| compound | space group | system | experimental value | theory | remark | atomic volume [Å³ per atom] |
|---|---|---|---|---|---|---|
| stannic oxide | P1, #1 | - | SnO2 (P42/mnm): volume = 11.92 Å³/atom (diffraction) | rigid-ion Morse (force field) | - | 32 |
| PtHf2S4Se2 | P3m1, #156 | - | - | MACE-MPA-0+D3(BJ) (machine-learned potential) | - | 21 |
| zinc orthogermanate | Imma, #74 | - | Zn2GeO4 (R-3): volume = 13.41 Å³/atom (diffraction) | rigid-ion Morse (force field) | - | 10 |
| InZn2Sc | P4/mmm, #123 | - | - | DFT (r2SCAN) | - | 18 |
| Nb2Ba2O7 | C2/m, #12 | +1.5% uniaxial deformation along [010] | - | MACE-MPA-0 (machine-learned potential) | - | 21 |
| corundum-type dimanganese trioxide | R-3c, #167 | - | Mn2O3 (Ia-3): volume = 10.48 Å³/atom (diffraction) | hybrid DFT (HSE06) | - | 10 |
| K3H3Br2ClI3 | P1, #1 | - | - | DFT-PBEsol | doubtful | 37 |
| CuPdTiY | F-43m, #216 | - | - | hybrid DFT (HSE06) | - | 19 |
| magnesium boronitride | P4/mmm, #123 | - | Mg3BN3 (P63/mmc): volume = 12.46 Å³/atom (diffraction) | vdW-DF3-opt1 | - | 11 |
| silver astatide | F-43m, #216 | - | - | DFT-PBEsol | - | 37 |
| Pd3Zr | I4/mmm, #139 | - | Pd3Zr (P63/mmc): volume = 15.74 Å³/atom (diffraction) | PET-OMAD-S (machine-learned potential) | - | 16 |
| AlHg2CuS4 | I-4, #82 | - | - | DFT (r2SCAN) | - | 22 |
| lanthanum indium oxide | P63/mmc, #194 | +2.4% (0001) biaxial strain | unstrained LaInO3 (Pnma): volume = 13.97 Å³/atom (295 K, diffraction) | DFT (r2SCAN) | - | 16 |
| GaAlN2 | P3m1, #156 | m/n superlattice, m = 4, n = 4 | - | DFT-PBEsol | - | 11 |
| Al4Zr3Hf | Cm, #8 | - | - | SG4 | - | 19 |
| NbTa2AsSb2 | Amm2, #38 | - | - | HSE12s | - | 20 |
| IrCoGe2 | Pmn21, #31 | - | - | DFT (r2SCAN) | - | 14 |
| SrRh3Zn2 | P6/mmm | - | - | DFT (r2SCAN) | - | 17 |
| WTe3Se8 | R-3m, #166 | at 3 gigapascals | - | rVV10 | - | 26 |
| HgCdZn2S3Se | Pm, #6 | -1.2% (001) biaxial strain | - | DFT (r2SCAN) | - | 23 |
| AlWV | Cmcm, #63 | - | - | vdW-DF2 | - | 15 |
| Sc4Ba4AsP3 | I4mm, #107 | - | - | DFT-PBEsol | - | 31 |
| ScSbNi2O6 | R3, #146 | - | - | DFT (r2SCAN) | not the ground state | 11 |
| AlNiCoNb | F-43m, #216 | +1% uniaxial deformation along [111] | - | DFT-PBEsol | - | 13 |
| Ga3BP4 | Pmm2, #25 | - | - | DFT (r2SCAN) | - | 18 |
| CdAgKSeS | P-1, #2 | - | - | DFT (r2SCAN) | - | 28 |
| L12 AgPt3 | - | -0.8% uniaxial deformation along [001] | unstrained AgPt3 (Pm-3m): volume = 14.83 Å³/atom (diffraction) | rVV10 | - | 16 |
| Cu2LiKBr4 | I222, #23 | - | - | optB88-vdW | - | 27 |
| Sr2Sb2O2S3 | C2/m, #12 | +1.2% (001) biaxial strain | - | DFT-PBEsol | - | 22 |
| AlIn2ScN4 | R3m, #160 | - | - | MACE-MPA-0 (machine-learned potential) | - | 11 |
| GaAlInScN4 | Cm, #8 | - | - | vdW-DF2 | - | 12 |
| BiHfAl | P4/nmm, #129 | - | - | vdW-DF2 | - | 26 |